## tantalum molybdenum silicide (Ta3MoSi2) (No. 42)
DFT-r2SCAN results
resistivity ρ at 300 K: 51 μΩ·cm

## strontium calcium indium arsenide (SrCa2In2As4) (No. 12)
DFT-PBEsol results
cell volume per atom: 28 A^3/atom

## Ni-Au-Sn compound Ni2AuSn2 (No. 156), at 9 GPa
PBEsol+DMFT results
largest screened d-shell local moment in the paramagnetic phase: 0.048 Bohr magnetons
max. d-shell μ_inst: 0.942 Bohr magnetons
quasiparticle mass enhancement factor m*/mb: 1.176

## ScHf3Nb2 (P-62m)
MACE-MPA-0 (machine-learned potential) results
softest optical mode frequency at q = 0 (negative if unstable): 34.41 cm⁻¹

## hafnium molybdenum germanide (HfMoGe4) (No. 12)
DFT-r2SCAN results
theoretical density: 9.534 g cm⁻³
average nearest-neighbor distance ⟨dNN⟩: 2.732 Å
a: 9.142 Å
unit-cell edge length b: 3.356 Å
lattice constant c: 6.901 Å
lattice parameter β (conventional cell): 111.6 °

## strontium gold germanide (SrAuGe3) (No. 107)
DFT-r2SCAN results
(ρλ)_c: 69.94 10⁻¹⁶ Ω m²

## BaCu2InSn (I-4m2)
DFT-r2SCAN results
average DOS within approximately ±0.2 eV of the Fermi level: 0.504 states/eV per atom
unscreened plasma energy averaged over polarisation directions: 5.101 eV
ab-plane unscreened plasma frequency: 5.676 eV
c-axis Drude plasma frequency: 3.693 eV
bulk resistivity × MFP, directional mean: 13.48 10⁻¹⁶ Ω m²
ab-plane ρ × λ: 10.92 10⁻¹⁶ Ω m²

## BaTaRuAs2 (I-4m2)
DFT-HSE06 results
remark: doubtful: it includes the strain energy of another functional's geometry
formation energy per atom: -0.8 eV atom⁻¹

## CaLaNiCu (Amm2), -1.5% uniaxial strain along [001]
DFT-r2SCAN results
maximum first-shell bond length around nickel: 2.524 Å
mean lateral strain ε_lat: 0.488 %

## NbNi (Pmma)
PET-OMat-S (machine-learned potential) results
formation energy per atom: -0.1 eV atom⁻¹
experimental value: NbNi (phase not stated): formation enthalpy = -45.2 kJ/mol

## CuGaO2 (I-42d)
DFT-r2SCAN results
cell volume per atom: 12 A^3/atom
experimental value: CuGaO2 (R-3m): volume = 11.32 Å³/atom (diffraction)

## Ca4N2HI (R-3m)
optB88-vdW results
directionally averaged hole effective mass (harmonic mean): 0.687 m_e